Calculations on AlBaInPd in R3m with rev-vdW-DF2 yield a volume of 27 A^3/atom.
Calculations on Ba3As5PN8O6 in P1 with HSE06 hybrid DFT yield a mass density of 5.054 g/cc, a mean nearest-neighbor separation of 1.827 Å, a lattice parameter a of 6.539 Å, a unit-cell parameter b of 7.670 Å, a cell length c of 7.726 Å and a mean bond length at the P site for 4-fold coordination of 1.616 Å.
With DFT (PBEsol), we obtain for Al3InP2Sb2 in P3m1 (+0.5% [1-100] uniaxial strain) (remark: doubtful: the gap is so narrow that the bands may be crossed or inverted) a theoretical band-gap energy of 0.1 eV.
Calculations on C3Ge2Si5 in I-4m2 with HSE06 hybrid DFT yield a theoretical band-gap energy of 0.0 eV.
With r2SCAN meta-GGA, we obtain for TaN in P63/mmc a volume of 11 A^3/atom. As measured, it has a volume of 9.89 Å³/atom (diffraction).
Calculations on As4PbRb4Sn in I222 with optB88-vdW yield a reciprocal of the direction-averaged inverse hole effective mass of 1.069 m_e, a maximum zone-centre phonon frequency ω_max of the modelled cell of 195.0 1/cm and an energy of mixing ΔE_mix (reference states: Rb2SnAs2 and Rb2PbAs2, both in space group Ibam) of 0.566 meV/atom.
With r2SCAN meta-GGA, we obtain for Al2GaZn2 in P2/m a volume of 17 A^3/atom.
Calculations on GaH4InK2 in Amm2 with SG4 (remark: doubtful) yield a static k value of 11.
With PET-OMat-S (machine-learned potential), we obtain for S2Sc3 in R-3m a compression modulus of 83 GPa.
Calculations on CaIr2Ti2 in I4/mmm (at 5 GPa) with r²SCAN+SOC yield a density of states within about 0.2 eV of the Fermi energy of 0.658 states/eV per atom.
Calculations on CaCuCN in P4/nmm with HSE06 hybrid DFT (remark: doubtful: it includes the strain energy of another functional's geometry) yield a formation energy of -0.2 eV/atom.
Calculations on AlGa2P3 in I-4m2 (at 4.5 GPa) with rSCAN yield a theoretical lowest direct band-gap energy E_dir of 2.052 eV.
With HSE06 hybrid DFT, we obtain for Au3In in Pmmn (remark: without LO-TO splitting) a maximum zone-center phonon frequency (no LO-TO splitting) of 149 1/cm.
Calculations on Nb3Ir in Pm-3n (+1% biaxial strain in the (001) plane) with MACE-MPA-0 (machine-learned potential) yield a volume of 18 A^3/atom. When unstrained Nb3Ir (Pm-3n) is measured, the volume is 16.92 Å³/atom (diffraction).
Calculations on Cd2GeSiAs4 in I-4 (at 1.5 GPa) with r2SCAN meta-GGA yield a lowest Γ-point phonon frequency excluding acoustic modes (imaginary reported as negative) of 46.37 1/cm.
With r2SCAN meta-GGA, we obtain for CdMgSSe in R3m a lowest Γ-point phonon frequency excluding acoustic modes (imaginary reported as negative) of 30.87 1/cm, an average ε_∞ of 4.915 and a directionally averaged long-wavelength refractive index of 2.217.